Computed values

compound & symmetry & system & theory & remark & result & experimental value \\
\hline
tetragonal BaRaTe6 & P-4 & - & PBEsol+SOC & - & harmonic mean of the directional hole effective masses 0.465 m0; GH 20.37 GPa; Young's modulus E in the Hill approximation 50.18 GPa; highest zone-center phonon frequency of the computed cell 142.5 cm^-1; energy of mixing ΔE_mix (reference states: RaTe3 and BaTe3, both in space group P-421m) 0.289 meV per atom; Poisson's ratio (Hill) 0.232 & - \\
monoclinic Al2INaS3 & Cm & (001) biaxial strain, ε∥ = -2.25%, ε⊥ = 0 & GGA-PBEsol & - & computed lowest direct bandgap 2.417 eV & - \\
cubic AgCu7 & Fm-3m & - & r²SCAN & - & electron-phonon coupling constant λ 0.148; mean free path of electrons at 300 K 34.28 nm & - \\
rhombohedral CoIr3Sb4Se3Te & R3 & - & PET-OMat-S (machine-learned potential) & - & volume per atom 21 Å³/atom & - \\
Pb3CdS4 & C2/m & - & HSE & - & density 7.153 g/cm^3; ⟨dNN⟩ 2.811 angstrom; unit cell dimension a 13.68 angstrom; cell length b 4.133 angstrom; lattice constant c 7.200 angstrom; conventional-cell β 100.4 degrees & - \\
triclinic ordered In0.5Ga0.25Al0.25Sb0.5As0.5 & P1 & - & HISS+SOC & - & volume per atom 28 Å³/atom & - \\
BiSbSe2Te & P21/m & - & HSE06+D3(BJ) & - & computed band gap 0.7 eV & BiSbSe2Te (phase not stated): band gap 0.3 eV (single crystal, approximate, bulk gap of topological insulator) \\
tetragonal CuIr2W & I4/mmm & - & vdW-DF2 & - & DOS within ~0.2 eV of EF 0.426 states/eV per atom; ⟨vF⟩ 5.969 10⁵ m/s & - \\
rhombohedral GeIn2O6Zn & R-3 & - & PET-OMat-S+D3(BJ) (machine-learned potential) & - & bulk elastic modulus 138 GPa & - \\
rock-salt MgSe & Fm-3m & +1.2% uniaxial strain along [001] & r²SCAN & without LO-TO splitting & top zone-centre optical mode 189 cm^-1 & - \\
cubic CaF2 & - & - & DFT-LDA & - & volume per atom 13 Å³/atom & volume 13.59 Å³/atom (298 K, diffraction) \\
tetragonal IrRhTaZn & I-4m2 & - & r2SCAN+rVV10 & - & volume per atom 15 Å³/atom & - \\
Li2LaScTe4 & P2/m & - & DD-RSH-CAM & - & computed band gap 1.7 eV & - \\
Be3CdSe2Te2 & C2 & - & GGA-PBEsol & - & density 5.252 g/cm^3; ⟨dNN⟩ 2.337 angstrom; unit cell dimension a 12.33 angstrom; cell length b 5.610 angstrom; lattice constant c 5.626 angstrom; conventional-cell β 116.1 degrees & - \\
CaGe2O5 & P-1 & - & PET-OMat-S (machine-learned potential) & - & lowest optical phonon frequency at Γ (imaginary shown as negative) 94.97 cm^-1 & - \\
orthorhombic CNZr4 & Cmmm & - & HSE & without LO-TO splitting & top zone-centre optical mode 614 cm^-1 & - \\